{"compound": "Cd5Mn3I16", "space_group": "C2", "method": "r2SCAN+rVV10", "mean atomic volume [Å³/atom]": 39.6}
{"compound": "Rb2Co2O5", "space_group": "No. 155", "method": "r²SCAN", "mean atomic volume [Å³/atom]": 20.1}
{"compound": "VMoO5F", "space_group": "No. 6", "method": "r2SCAN+rVV10", "mean atomic volume [Å³/atom]": 11.9}
{"compound": "RbTlO2", "space_group": "R-3m", "method": "r²SCAN", "mean atomic volume [Å³/atom]": 16.9}
{"compound": "Fe3V2O8", "space_group": "No. 12", "method": "r2SCAN+U", "mean atomic volume [Å³/atom]": 10.9}
{"compound": "Na2Al2Sb2O7", "space_group": "No. 147", "method": "r²SCAN", "mean atomic volume [Å³/atom]": 14.9}
{"compound": "(SCl3)(ICl4)", "space_group": "No. 8", "method": "r2SCAN+rVV10", "mean atomic volume [Å³/atom]": 31.2}
{"compound": "ScCuSi", "space_group": "No. 62", "method": "r²SCAN", "mean atomic volume [Å³/atom]": 15.5}
{"compound": "Ni3Ga3SnGe2", "space_group": "P3m1", "method": "r²SCAN", "mean atomic volume [Å³/atom]": 15.7}
{"compound": "Eu2Ni3Ir", "space_group": "No. 194", "method": "r²SCAN", "mean atomic volume [Å³/atom]": 16.5}
{"compound": "Tl4TbTe5", "space_group": "No. 12", "method": "r2SCAN+rVV10", "mean atomic volume [Å³/atom]": 33.7}
{"compound": "MnRh2TiTe2", "space_group": "No. 122", "method": "r²SCAN", "mean atomic volume [Å³/atom]": 19.4}
{"compound": "NaClO4", "space_group": "I41/a", "method": "HSE", "mean atomic volume [Å³/atom]": 13.3, "observed": "NaClO4 (Cmcm): volume = 13.58 Å³/atom (diffraction)"}
{"compound": "ScHS", "space_group": "P63/mmc", "method": "HSEsol", "mean atomic volume [Å³/atom]": 12.2}
{"compound": "NaLi2BeAlS4", "space_group": "C2/m", "method": "r2SCANh", "mean atomic volume [Å³/atom]": 19.0}
{"compound": "HfMn6Ir6", "space_group": "No. 65", "method": "r²SCAN", "mean atomic volume [Å³/atom]": 14.5}
{"compound": "Tl2Pd3Se4", "space_group": "No. 69", "method": "r²SCAN", "mean atomic volume [Å³/atom]": 24.7}
{"compound": "Ra2BaUO6", "space_group": "Fm-3m", "method": "r²SCAN", "mean atomic volume [Å³/atom]": 19.6}
{"compound": "Li2Mg(CO3)2", "space_group": "No. 12", "method": "r2SCAN+rVV10", "mean atomic volume [Å³/atom]": 9.8}
{"compound": "LiRuAs", "space_group": "P4/nmm", "method": "r²SCAN", "mean atomic volume [Å³/atom]": 16.4}
{"compound": "BaSrBe2O(BO3)2", "space_group": "No. 149", "method": "r2SCAN+rVV10", "mean atomic volume [Å³/atom]": 11.6}
{"compound": "Eu3Pt3Si2P", "space_group": "No. 189", "method": "r2SCAN+rVV10", "mean atomic volume [Å³/atom]": 21.0}
{"compound": "LuZr2Ga3", "space_group": "No. 63", "method": "r²SCAN", "mean atomic volume [Å³/atom]": 20.1}
{"compound": "Ti5WSi4", "space_group": "No. 128", "system": "no spin", "method": "r²SCAN", "mean atomic volume [Å³/atom]": 14.9}